DFT results

r²SCAN+rVV10 run on cubic Ga1 Ir2 Sc1 (space group Fm-3m, #225) finished: shear modulus = 108 GPa, modulus of elasticity in tension = 279 GPa
r²SCANh run on ZnO2 (space group Pa-3) finished: cell volume per atom = 9.6 Å^3/atom
DFT-r2SCAN run on tetragonal Fe1 Rh1 Ru4 Sc4 (space group P4/m, #83) finished: bulk modulus K = 163 GPa
DFT-PBEsol run on cubic O4 Sc3 (space group Fd-3m, #227) finished: bulk modulus K = 171 GPa
DFT-r2SCAN run on hexagonal Li3 N4 W2 (space group P-6m2, #187), (0001)-oriented surface finished: surface formation energy = 0.21 J/m²
r²SCAN+U run on rhombohedral Al1 Be2 Cu1 O4 (space group R-3m, #166) finished: cell volume per atom = 8.3 Å^3/atom
r²SCAN+U run on hexagonal Al1 Mo1 O3 (space group P6_3/mmc, #194) finished: largest site-resolved magnetic moment = 1.79 Bohr magnetons, saturation magnetisation μ_0M_s = 0.00 T, lowest energy among non-FM spin configurations, referenced to FM = -81 meV per magnetic atom
r²SCAN+U run on Ba3Y2Cu2PtO10 (space group C2/m) finished: magnetic moment per atom = 0.00 μ_B/atom
DFT-r2SCAN run on tetragonal Cu1 Sb1 Sc2 (space group I4/mmm, #139) finished: cell volume per atom = 19.4 Å^3/atom
DFT-r2SCAN run on triclinic O7 Sn1 Ti3 (space group P-1, #2) finished: computed bandgap energy = 1.50 eV
r²SCAN+rVV10 run on InGa2N3 (space group Cc) finished: phonon thermal conductivity κph in the direction where it is highest, from the Boltzmann equation with r2SCAN at 300 K = 73.02 W/(m·K)
DFT-r2SCAN run on tetragonal Be2 C4 Si3 (space group P-4m2, #115) finished: bulk modulus K = 223 GPa
r²SCAN+U run on monoclinic Ca1 O4 V2 (space group P2_1/c, #14) finished: mass density = 4.61 g/cm3, decomposition energy (negative if stable) = -72 meV/atom
derived from displacements and Berry phases for the dielectric response (r²SCAN) run on monoclinic Gd2 O3 (space group C2/m, #12) finished: mean infrared-active phonon frequency = 63 1/cm
r²SCAN+rVV10 run on HgCd3As2Br2 (space group Pmma) finished: DOS effective mass of electrons mde = 0.17 m_0, valence-band DOS effective mass = 1.62 m_0, minimum energy separation to the next conduction band for states near the CBM = 0.98 eV, minimum directional electron effective mass = 0.12 m_0, effective electron mass mn* in the direction of largest mass = 0.26 m_0, splitting between the spin-up and spin-down conduction band minima = 0.00 eV
DFT-r2SCAN run on ScAl5N5 (space group P3m1) finished: mass density = 3.33 g/cm3, decomposition energy (negative if stable) = 61 meV/atom, cohesive energy = 5.72 eV atom⁻¹, density of states at the Fermi level = 0.07 per eV per atom
DFT-r2SCAN run on LiGeB3 (space group Pa-3) finished: r2SCAN high-frequency relative permittivity = 7.46
a fit to the RPA's screening (on r²SCAN's bands) run on orthorhombic Ag1 Bi1 Hg2 O12 Ti4 (space group Immm, #71) finished: range-separation parameter μ = 1.44 Å⁻¹
derived from AMSET without the carriers' screening of phonons (r²SCAN's bands fitted to HSE06's, with spin-orbit coupling), and from the phonons' Boltzmann equation (r²SCAN+rVV10) run on hexagonal antiperovskite Ba3BiN finished: peak p-type ZT at 600 K with the lattice thermal conductivity scaled from 300 K = 0.32
DFT-HSE06 run on tetragonal Cu1 F1 S1 Sr1 (space group P4/nmm, #129) finished: computed min. direct gap = 2.87 eV, computed electronic band gap Eg with SOC included = 2.86 eV; vs measured: band gap 3.1 eV
r²SCAN+rVV10 run on rhombohedral Te2 Tl1 Y1 (space group R-3m, #166) finished: mass density = 6.65 g/cm3, decomposition energy (negative if stable) = -54 meV/atom, cohesive energy = 4.15 eV atom⁻¹; vs measured: density 6.49 g/cm³ (α-NaFeO2 type, X-ray density)
the Boltzmann equation for a metal (r²SCAN, scaled by Ziman's formula, with PBEsol's spin-orbit correction) run on Y5Ir2Si (space group I4/mcm), spin-orbit: if heavy finished: phonon-limited resistivity at 77 K from the Ziman formula (r2SCAN, including any spin-orbit correction) = 52.00 μΩ cm
r²SCAN, for the best-conducting or the mean polarisation run on hexagonal Ge1 Mg13 O12 (space group P6_3/mmc, #194) finished: interband onset energy (interband ε₂ = 1, best-conducting or average polarisation) = 1.79 eV, lowest plasmon energy for the most conductive or the average polarisation = 1.69 eV
HSE06 with spin-orbit coupling run on BiSb (space group P63mc) finished: computed bandgap energy = 0.00 eV
r²SCAN+rVV10 run on monoclinic As2 Cs1 In1 Sb2 (space group C2, #5) finished: mass density = 4.99 g/cm3, cohesive energy = 2.87 eV atom⁻¹
DFT-HSE06 run on triclinic Hf2 O16 Ta2 Zn1 Zr3 (space group P1, #1) finished: computed min. direct gap = 5.15 eV
DFT-r2SCAN run on orthorhombic As1 Be1 Ga1 Te1 (space group Pmn2_1, #31) finished: optical dielectric constant = 8.98
r²SCAN+U run on ErBiV2W2O12 (space group P21), temperature: 300 (remark: without scattering by spins) finished: largest principal value of the r2SCAN+U BTE lattice thermal conductivity tensor at 300 K = 4.21 W/(m·K), average lattice thermal conductivity of the isotopically pure crystal at 300 K (BTE, r2SCAN+U) = 3.34 W/(m·K), lattice thermal conductivity along the a axis at 300 K from the Boltzmann transport equation with r2SCAN+U = 3.15 W/(m·K), κ_lat,b (300 K, BTE, r²SCAN+U) = 4.21 W/(m·K), c-axis lattice thermal conductivity at 300 K from the Boltzmann transport equation with r2SCAN+U = 2.64 W/(m·K)
DFT-PBEsol run on tetragonal Ga13 N11 O2 (space group I-4m2, #119) finished: mass density = 5.98 g/cm3, decomposition energy (negative if stable) = 116 meV/atom, density of states at the Fermi level = 0.10 per eV per atom
r²SCAN0 run on Ba2Cd(BO3)2 (space group Ccce) finished: optical dielectric constant = 2.75, frequency of the softest optical mode at the Brillouin-zone center = 26 1/cm, highest Γ-point phonon frequency including LO–TO splitting = 1428 1/cm
r²SCAN+rVV10 run on monoclinic Ag1 Al1 Ga1 Na1 O4 (space group P2/m, #10) finished: computed bandgap energy = 2.31 eV
PBEsol+DMFT at 600 K with no U on the anions run on triclinic Fe3 O6 W1 (space group P1, #1), double counting: following, bands: pbesol, kelvin: 600, wavelength: 633 finished: paramagnetic-phase gap from DMFT optics = 1.3 eV, DMFT reflectance at 633 nm = 19 %, absorption coefficient at a wavelength of 633 nm from dynamical mean-field theory = 6.8 per μm, photon energy at α = 5 × 10⁴ cm⁻¹ for an insulator in DMFT = 1.6 eV, α_sol (200 nm insulator film, DMFT) = 53 %